DFT results

Task: estimate the GGA-PBEsol result for ScHf3C4 (space group Pm-3m).
Answer: ω_log 40.4 meV and λ⟨ω²⟩ 580 meV²

Task: estimate the r²SCAN+D4 result for Cu1 H1 S1 (space group No. 4).
Answer: mean atomic volume 14.2 Å³/atom

Q: What does r²SCAN give for O25 P1 Ta9 (space group No. 82)?
A: The theoretical direct band gap is 3.43 eV.

Task: estimate the GGA-PBEsol result for C1 Sc2 Tl1 (space group No. 160).
Answer: E_f -0.55 eV per atom

Q: What does rev-vdW-DF2 give for Ba5 O4 S1 (space group No. 12)?
A: The total magnetic moment per atom is 0.00 μ_B/atom.

Task: estimate the HSE06 result for I1 Mg2 Sb1 (space group No. 166).
Answer: theoretical direct band gap 1.21 eV

Q: What does r²SCAN+rVV10 give for aphthitalite (K1.5Na0.5SO4)?
A: The E_f is -2.08 eV per atom.

Task: estimate the r²SCAN+rVV10 result for Cl1 K3 O1 (space group No. 62).
Answer: density ρ 2.14 g/cc, E_compound − E_competing phases 24 meV atom⁻¹ and cohesive energy (E_coh) 3.01 eV per atom

Q: What does r²SCAN with spin-orbit coupling give for TlCa2BiS4 (space group Cmmm)?
A: The E_g (r2SCAN+SOC) is 0.00 eV and the r2SCAN topological gap is 0.00 eV.

Task: estimate the HSE06 result for As1 Br1 Th1 (space group No. 59).
Answer: theoretical electronic band gap 1.53 eV

Task: estimate the optB86b-vdW result for Ag1 Br2 Cs1 (space group No. 63).
Answer: mean atomic volume 33.2 Å³/atom
In the lab, Ag1 Br2 Cs1 (Cmcm) shows a volume of 33.86 Å³/atom (diffraction).

Q: What does r²SCAN+rVV10 give for As1 Po5 Y2 (space group No. 38)?
A: The density ρ is 8.60 g/cc, the E_compound − E_competing phases is 106 meV atom⁻¹, the cohesive energy (E_coh) is 3.78 eV per atom and the density of states at the Fermi level is 0.44 per eV per atom.